DFT-PBE gives tin at the hafnium position in Hf$_2$TiN$_3$ in I4/mmm (1 in 10) a unit-cell parameter a of 3.164 Å, a cell length c of 13.46 Å, a ⟨d⟩ from the doped site to its 6 NNs of 2.237 Å and a per-atom volume change ΔV/V$_0$ of 1.025 %.

DFT-PBE predicts that lead at the chromium position in NaLiCr$_2$O$_4$ in P$\bar{1}$ (1 in 8) has a unit-cell parameter a of 3.039 Å, a unit-cell edge length b of 5.274 Å, a cell length c of 5.457 Å, a ⟨d⟩ from the doped site to its 6 NNs of 2.316 Å and a per-atom volume change ΔV/V$_0$ of 7.092 %.

DFT-PBEsol predicts that Ce substituting for Ca in CaB3C3 in R3m (1 in 4) has a unit-cell parameter a of 7.241 Å, a cell length c of 4.559 Å, a ⟨d⟩ from the doped site to its 12 NNs of 2.701 Å and a per-atom volume change ΔV/V$_0$ of -0.568 %.

PBE+D3(BJ) predicts that magnesium thioaluminate in R$\bar{3}$m has a unit-cell parameter a of 3.668 Å, a cell length c of 36.37 Å, a volumetric mass density of 2.428 g/cm³, an average nearest-neighbour interatomic distance of 2.258 Å and an average interlayer spacing of 12.12 Å.

DFT-PBEsol predicts that Mg$_3$MnO$_4$ in Pm$\bar{3}$m has a unit-cell parameter a of 4.262 Å.

DFT-PBEsol gives sulvanite-type copper niobium sulfide a unit-cell parameter a of 5.413 Å. In experiments on it, a = 5.5 Å (294 K, diffraction).

DFT-PBEsol gives phosphorus at the silicon position (site 6 of 9) in GeSi$_3$ in P3m1 (11.1% P) a unit-cell parameter a of 3.886 Å, a cell length c of 18.71 Å, a ⟨d⟩ from the doped site to its 4 NNs of 2.312 Å and a per-atom volume change ΔV/V$_0$ of -1.134 %.

DFT-PBE gives KI in Pm-3m a unit-cell parameter a of 4.332 Å, a volumetric mass density of 3.390 g/cm³, an average nearest-neighbour interatomic distance of 3.752 Å and a shortest interatomic contact of 3.752 Å. In experiments on KI (Fm-3m), the density is 3.12 g/cm³ (293 to 298 K).

DFT-r2SCAN predicts that Ga substituting for Ge (next to 3 Ge and 1 Sn) in SnGe3 in P63mc (16.7% Ga) has a unit-cell parameter a of 4.147 Å, a cell length c of 13.86 Å, a ⟨d⟩ from the doped site to its 4 NNs of 2.545 Å and a per-atom volume change ΔV/V$_0$ of -0.061 %.

PBE+D3(BJ) gives chlorine at the sulfur position (site 2 of 5) in TiSn$_2$S$_5$Se in P3m1 (1 in 20) a unit-cell parameter a of 3.610 Å, a cell length c of 17.40 Å, a ⟨d⟩ from the doped site to its 3 NNs of 2.730 Å and a per-atom volume change ΔV/V$_0$ of 0.622 %.

DFT-r2SCAN gives KHg$_2$ in Imma a unit-cell parameter a of 5.197 Å, a unit-cell edge length b of 7.949 Å and a cell length c of 9.158 Å. In experiments on it, a = 5.16, b = 8.1, c = 8.77 Å (diffraction, on the paper's own axes).

DFT-r2SCAN gives tungsten at the molybdenum position (site 2 of 2) in NbMo$_2$TiN$_4$ in P2/m (12.5% W) a unit-cell parameter a of 4.980 Å, a unit-cell edge length b of 2.871 Å, a cell length c of 5.668 Å, a ⟨d⟩ from the doped site to its 6 NNs of 2.175 Å and a per-atom volume change ΔV/V$_0$ of 0.013 %.